DFT results

InMnVF6 [P312], (11-20) surface, 11.0 Å film by DFT-PBEsol → surface energy 0.39 J/m²
Ba5La3S8 [R-3m], Br-on-S substitution (next to 4 Ba and 2 La), 1/16 substitution by DFT-r2SCAN → density of states within about 0.4 eV of the Fermi level 0.398 states/eV per atom
Pb6Sn4S6Te3Se [Cm] by DFT-PBEsol → volume 27.3 Å³ per atom
Rb2VCl3F (100) surface [Immm], 4.2 Å thick film by DFT-PBEsol (remark: not the ground state) → net magnetic moment 0.43 μB per atom
SrPd3Au2 [P6/mmm], neutral Pd self-interstitial, pure-element reservoirs, 36-atom supercell by PET-OMat-S (machine-learned potential) → formation energy 0.57 eV
Cu2ZnGeS2Se2 [Fmm2], neutral Ar interstitial, 40-atom cell by DFT-HSE06 → calculated widest gap near the Fermi level 1.337 eV, calculated gap between filled and empty levels 1.337 eV [experimental value: Cu2ZnGeS2Se2 (alloy, I-4): band gap 1.69 eV (film, external quantum efficiency edge)]
AgCoCl3, neutral Cl vacancy (site 1 of 3) in a sheet, 20-atom cell by DFT-r2SCAN (remark: not the ground state; doubtful) → electron affinity 5.07 eV
CrRh3 [Pm-3m] by DFT-HSE06 (remark: doubtful) → density of states within about 0.2 eV of the Fermi level 0.659 states/eV per atom, spin polarisation near the Fermi level 14.11 %, largest spin moment on one atom 3.291 μB
RbNaPb2As2 (11-20) surface [P3m1], 6.4 Å thick film by HISS → electron affinity 3.08 eV
HfSn3S4Se4 [P3m1] by r2SCAN+D3(BJ) → lattice constant a 3.727 Å, lattice constant c 24.45 Å
Mg3WPt12 [P4/mmm], neutral Pt-site vacancy (site 2 of 5), supercell of 32 atoms by r2SCAN+SOC → density of states within about 0.4 eV of the Fermi level 0.645 states/eV per atom
Rb2KTlBr4 [P2/m], neutral Rb-site vacancy (site 1 of 2), supercell of 32 atoms by DFT-PBEsol → calculated widest gap near the Fermi level 3.316 eV, calculated gap between filled and empty levels 0.000 eV
wolframite-type ScTaO4 [P2/c] by DFT-HSE06 → formation energy -3.35 eV per atom
CdInSbSe (11-20) surface [R3m], 9.0 Å thick film by DFT-HSE06 → electron affinity 3.75 eV
Co8Ga [I4/mmm] by DFT-r2SCAN → density of states within about 0.4 eV of the Fermi level 0.735 states/eV per atom, spin polarisation near the Fermi level -62.35 %, largest spin moment on one atom 1.778 μB
LaIrSbO [P4/nmm], neutral Sb-on-Ir antisite defect, pure-element reservoirs, 32-atom supercell by r2SCAN+SOC → formation energy 2.22 eV
FeCuBi2O6 [R3] by LDA+U (remark: not the ground state; doubtful) → largest spin moment on one atom 3.914 μB
ZrOTe [P4/nmm], 2D form, thickness 1 layer by DFT (LDA) → ionization potential 5.40 eV
Li2BaO2 [P-3m1] by rigid-ion Morse (force field) → volume 13.1 Å³ per atom
Sr2InRh3Sn4 [P-4m2], neutral Sn-site vacancy (site 2 of 3), supercell of 30 atoms by HISS → density of states within about 0.4 eV of the Fermi level 0.450 states/eV per atom
Ti2Pd2In, (100) thin film, film thickness ~11 Å, plane indexed on the ordered lattice, Ag replacing the outermost Pd atoms by DFT-PBEsol → mean distance to the nearest neighbour 2.669 Å, height between the outermost atoms 9.601 Å, distance from a replaced site to the nearest atom of the rest of the film 2.750 Å
Mg2LaPd [Cmcm], Al-on-Mg substitution, 1/12 substitution by DFT-r2SCAN → substitution energy -0.49 eV
MgLa12In3 [P4/mmm] by optB88-vdW → density of states within about 0.4 eV of the Fermi level 1.370 states/eV per atom
Rh5NiIn6 [P2/m], neutral Ni-on-In antisite (next to 6 In, 2 Ni and 6 Rh), 24-atom cell by DFT-r2SCAN → density of states within about 0.4 eV of the Fermi level 0.492 states/eV per atom
bis(hydrazine)manganese(II) chloride [C2/m] by WC → calculated widest gap near the Fermi level 1.971 eV, calculated gap between filled and empty levels 1.971 eV
HfSnSSe3 [Pm], 2D form, thickness 1 layer by rVV10 → density of states within about 0.2 eV of the Fermi level 0.193 states/eV per atom
MgSnPAs (010) surface [Cc], 8.5 Å thick film by GW (G₀W₀@PBEsol) → calculated smallest direct gap 2.242 eV
Ti2IrRh (001) surface [Cmcm], 6.4 Å thick film by PET-MAD-S 1.6 (machine-learned potential) → surface energy 2.41 J/m²
Zn2CdHgTe2Se2 [C2] by DFT-r2SCAN → formation energy -0.55 eV per atom
MgHgGa2Al2S6Se2 [P1] by PET-OMat-S (machine-learned potential) → volume 24.0 Å³ per atom
ZrTiPdIn (110) surface [P4mm], 10.6 Å thick film by DFT-HSE06 → calculated band gap 0.00 eV
Ca3Pt2Ga9 [C2/m], neutral Ca-site vacancy (12-fold site), supercell of 28 atoms by optPBE-vdW → density of states within about 0.4 eV of the Fermi level 0.339 states/eV per atom